Calculated properties

* Mg5OTe4 [I-4m2]: r2SCAN50 calculated band gap 5.51 eV
* MoTiSe4 [P-6m2]: LDA+SOC calculated band gap 0.00 eV
* Hf2Co [P-3m1], on the lattice of Hf2Ru: r2SCAN calculated band gap 0.00 eV; vs measured: unstrained Hf2Co (E9_3, Fd-3m): band gap = 0 eV (a metal, no gap)
* InGaAl2P4 [No. 8], -1.5% isotropic strain within the (001) plane: r2SCAN+D3(BJ) calculated band gap 1.69 eV
* MgScIrPb [F-43m], on the lattice of MgScIrSn: HSE06 calculated band gap 0.65 eV
* Sr3ZnO [No. 221]: HSE06 calculated band gap 0.00 eV
* Nb5MoCN5 [No. 156]: WC calculated band gap 0.00 eV
* Mg3Zn4S5Se2 [R3m]: HSEsol calculated band gap 2.91 eV
* Sc3InN4 [I4/mmm], +1% uniaxial strain along [001]: HSE06 calculated band gap 1.60 eV
* Ba4BiSb3O10 [No. 1]: HSE06 calculated band gap 3.01 eV
* Ba5Au2O8 [No. 139]: r2SCAN calculated band gap 1.67 eV
* GaInN2 [Pmn21], on the lattice of ScInN2: LDA calculated band gap 0.00 eV; vs measured: In0.5Ga0.5N (alloy, wurtzite, P63mc): band gap = 1.75 eV (film, 295 K, optical absorption)
* GeTiO4 [No. 47]: MN15-L calculated band gap 2.48 eV
* K2CuIrH6 [No. 164], -0.5% isotropic strain within the (0001) plane: HSE06 calculated band gap 3.25 eV
* SrMgC2O6 [No. 148]: OFR2 calculated band gap 5.00 eV
* Sr4O3 [No. 215]: WC calculated band gap 0.36 eV
* NbCdI4 [No. 12]: vdW-DF-cx calculated band gap 0.00 eV
* Ga2AlPSb2 [No. 44], at the lattice parameters of Ga2AlPAs2: evGW@r2SCAN calculated band gap 1.18 eV
* PtAu5 [No. 65], -1.2% isotropic strain within the (100) plane: r2SCAN+SOC calculated band gap 0.00 eV
* Mn2Co4In3Ga3 [No. 139]: PBEsol calculated band gap 0.00 eV
* Mg2Zn2SeTe3 [No. 115]: r2SCAN calculated band gap 2.20 eV
* Be2Zn3CdS4Te2 [P1]: HSE06 calculated band gap 2.37 eV
* PtGe [No. 12], pressure: 2 GPa: HSE06 calculated band gap 0.00 eV; vs measured: PtGe (B31, Pnma) at ambient pressure: band gap = 0 eV (a metal, no gap)
* tetragonal BaO2, +1.5% [001]/[110] shear strain: DSH (remark: doubtful: differences from other cells or methods may come from unequal k-meshes, smearings or other settings) calculated band gap 5.47 eV